First-principles data

HfSi₅C₆ (space group Pm) by MACE-MPA-0 (machine-learned potential) (remark: without LO-TO splitting) => highest phonon wavenumber at q = 0 (without LO–TO splitting) 792 cm⁻¹
wurtzite BeTe (space group P63mc), -1.2% biaxial strain in the (0001) plane by DFT (PBE) (remark: without LO-TO splitting) => highest phonon wavenumber at q = 0 (without LO–TO splitting) 501 cm⁻¹; vs experiment: BeTe (F-43m): highest zone-centre phonon 461 cm⁻¹ (film, Raman scattering)
cubic perovskite GeTiO₃ by SevenNet-0 (machine-learned potential) (remark: without LO-TO splitting) => highest phonon wavenumber at q = 0 (without LO–TO splitting) 531 cm⁻¹
NiCo₃Fe₄ (space group Pmm2) by SevenNet-l3i5 (machine-learned potential) (remark: without LO-TO splitting) => highest phonon wavenumber at q = 0 (without LO–TO splitting) 313 cm⁻¹
ZnCdMgO₃ (space group P3m1), +1.5% strain applied along the [0001] axis by PET-OMAD-S (machine-learned potential) (remark: without LO-TO splitting) => highest phonon wavenumber at q = 0 (without LO–TO splitting) 576 cm⁻¹
rock-salt hafnium(IV) carbide (space group Fm3̄m), +1.5% strain applied along the [001] axis by DFT (PBEsol) (remark: without LO-TO splitting) => highest phonon wavenumber at q = 0 (without LO–TO splitting) 464 cm⁻¹
Rh4PbAs (space group R-3m) by PET-OMat-S (machine-learned potential) (remark: without LO-TO splitting) => highest phonon wavenumber at q = 0 (without LO–TO splitting) 279 cm⁻¹
rock-salt BaSe (space group Fm-3m), +1.6% biaxial strain in the (001) plane by rev-vdW-DF2 (remark: without LO-TO splitting) => highest phonon wavenumber at q = 0 (without LO–TO splitting) 114 cm⁻¹; vs experiment: unstrained BaSe (Fm-3m): highest zone-centre phonon 100 cm⁻¹ (infrared reflection TO mode)
3R-TaS2 (space group R3m), at 0.5 GPa by r2SCAN+D3(BJ) (remark: without LO-TO splitting) => highest phonon wavenumber at q = 0 (without LO–TO splitting) 409 cm⁻¹; vs experiment: TaS2 (2H, P63/mmc) at ambient pressure: highest zone-centre phonon 400 cm⁻¹ (Raman spectroscopy)
ZrTiO4 (space group I-4m2) by DFT (PBE) (remark: without LO-TO splitting) => highest phonon wavenumber at q = 0 (without LO–TO splitting) 636 cm⁻¹; vs experiment: ZrTiO4 (alloy, Pbcn): highest zone-centre phonon 799 cm⁻¹ (Raman spectroscopy)
HfZr3N4 (space group Pm-3m) by DFT (PBEsol) (remark: without LO-TO splitting) => highest phonon wavenumber at q = 0 (without LO–TO splitting) 509 cm⁻¹
In₂K₂IClBr₂ (space group P4mm) by PET-OMat-S (machine-learned potential) (remark: without LO-TO splitting) => highest phonon wavenumber at q = 0 (without LO–TO splitting) 137 cm⁻¹